{"formula": "trigonal Sn2Ge2S3Se5", "sg": "P3m1, #156", "xc": "ωB97X", "calculated max. energy gap near E_F [eV]": 5.139, "calculated energy gap between occupied and unoccupied states [eV]": 5.139}
{"formula": "tetragonal Mg3In2Ge3N8", "sg": "P-4, #81", "case": "substitutional Zn on the Mg site (site 1 of 2), substituted fraction x = 1/6", "xc": "HSE06", "cell parameter a [angstrom]": 4.711, "unit-cell parameter c [angstrom]": 9.067, "avg. dopant–NN distance (4 neighbors) [angstrom]": 2.091, "atomic volume change ΔΩ/Ω_0 [%]": -0.336}
{"formula": "orthorhombic Ag2AlF5", "sg": "Immm, #71", "case": "(100) surface, thickness t = 9.2 Å", "xc": "SOGGA", "E_vac − E_VBM [eV]": 6.11}
{"formula": "monoclinic bismuth sulfobromide", "sg": "P2_1/m, #11", "case": "isolated sheet, 1-layer-thick film", "xc": "HISS", "calculated direct band gap [eV]": 3.186, "harmonic mean of the directional hole effective masses [m₀]": 0.952, "experiment": "BiSBr (Pnma): smallest direct gap = 2.03 eV (film, photothermal deflection spectroscopy)"}
{"formula": "tetragonal USbS", "sg": "P4/nmm, #129", "case": "(100) surface, thickness t = 4.0 Å", "xc": "PBEsol+SOC", "surface energy [J/m²]": 0.84}
{"formula": "LiBaOH", "sg": "P4/nmm", "case": "neutral H vacancy, 32-atom cell, from the pure elements", "xc": "PBEsol", "formation energy E_f [eV]": 1.30}
{"formula": "orthorhombic Sr2PtH6", "sg": "Cmce, #64", "case": "(110) surface, thickness t = 7.7 Å", "xc": "N12-SX", "calculated direct band gap [eV]": 2.980}
{"formula": "Mg5Bi", "sg": "P-62m", "case": "(10-10) surface, 4.8 Å film", "xc": "HSE06", "calculated band gap [eV]": 0.00}